DFT results

Q: What does HSE06 give for monoclinic Cu₂SiS₃?
A: The calculated band gap is 2.46 eV.
In experiments on Cu2SiS3 (Cc), the band gap is 2.56 eV (powder).

Task: estimate the r2SCAN+rVV10 result for Cs₂GeI₂Br₂ in Fmm2, #42.
Answer: calculated band gap 1.77 eV

Task: estimate the HSE06 result for Cs2PdS2 in Immm.
Answer: calculated band gap 2.21 eV

Q: What does HSE06 give for calcium hexafluorozirconate (CaZrF₆) in Cmme, #67?
A: The calculated band gap is 8.63 eV.

Q: What does GW (G₀W₀@r2SCAN) give for Rb₂Th₂P₃F in R3̄m, #166?
A: The calculated band gap is 1.70 eV.

Q: What does HSE06 give for LiGeBr₃ in R3c, #161?
A: The calculated band gap is 3.50 eV.

Q: What does r²SCAN give for LiSrH2Br in P4/nmm?
A: The calculated band gap is 1.20 eV.

Q: What does HSE06 give for TlAlV₂O₈ in C2/m, #12?
A: The calculated band gap is 3.53 eV.

Q: What does HSE06 give for TlBa₂Br₃F₂ in I4/mmm, #139?
A: The calculated band gap is 3.17 eV.

Q: What does HSE06 give for antimonyl chloride (SbOCl) in P2₁/m, #11?
A: The calculated band gap is 3.15 eV.

Task: estimate the HSE06 result for SrHgO₂ in R3̄m, #166.
Answer: calculated band gap 4.01 eV

Task: estimate the HSE06 result for Pb₃Br₂Cl₄ in P2₁2₁2₁, #19.
Answer: calculated band gap 4.47 eV

Task: estimate the HSE06 result for sodium trisilicate (Na₂Si₃O₇) in P2₁/c, #14.
Answer: calculated band gap 6.18 eV

Q: What does r2SCAN+rVV10 give for Cs₃H(SH)₂ in P4/n, #85?
A: The calculated band gap is 3.27 eV.

Q: What does r2SCAN+rVV10 give for Li₂MgSnTe₄ in I4̄2m, #121?
A: The calculated band gap is 1.36 eV.

Task: estimate the DD-r2SCANH with spin-orbit coupling result for LiYRuH₆ in F4̄3m, #216.
Answer: calculated band gap 4.55 eV

Q: What does r²SCAN give for Li2Mg6Si3 in Immm?
A: The calculated band gap is 0.00 eV.

Q: What does HSE06 give for KYO₂ in P6₃/mmc, #194?
A: The calculated band gap is 5.76 eV.

Task: estimate the HSE06 result for Cs₂Ag₃Br₇ in Pm, #6.
Answer: calculated band gap 1.89 eV

Q: What does r²SCAN give for AgBiP2S6 in P21?
A: The calculated band gap is 1.81 eV.
Experiment gives AgBiP2S6 (P-1) a band gap of 1.7 eV (powder, 295 K, diffuse reflectance).

Task: estimate the HSE06 result for Na₄SrAs₂ in R3̄m, #166.
Answer: calculated band gap 1.13 eV

Q: What does HSE06 give for strontium hydride bromide (SrHBr) in P4/nmm, #129?
A: The calculated band gap is 4.86 eV.

Task: estimate the r²SCAN result for K₂BaNb₂O₇ in I4/mmm, #139.
Answer: calculated band gap 1.91 eV

Q: What does HSE06 give for Si₃H in P3̄m1, #164?
A: The calculated band gap is 1.43 eV.

Q: What does DD-r2SCANH with spin-orbit coupling give for Zn₂(NH₂)F₃ in C2, #5?
A: The calculated band gap is 6.91 eV.

Q: What does r²SCAN give for SrCa₂(O₂)₃ in I4/mmm, #139?
A: The calculated band gap is 3.50 eV.

Q: What does HSE06 give for Pb₂MgUO₆ in R3, #146?
A: The calculated band gap is 2.80 eV.

Task: estimate the HSE06 result for Cs₂PdAuCl₅ in P4/mmm, #123.
Answer: calculated band gap 1.82 eV

Task: estimate the r2SCAN+rVV10 result for Sn₂SiSF₆ in P1, #1.
Answer: calculated band gap 2.85 eV

Q: What does r²SCAN give for La3NpO8 in C2/c?
A: The calculated band gap is 1.04 eV.

Q: What does HSE06 give for TaNbSe₂Br₂ in Pmn2₁, #31?
A: The calculated band gap is 1.15 eV.

Task: estimate the HSE06 result for Cs₂PoS₂ in Immm, #71.
Answer: calculated band gap 1.22 eV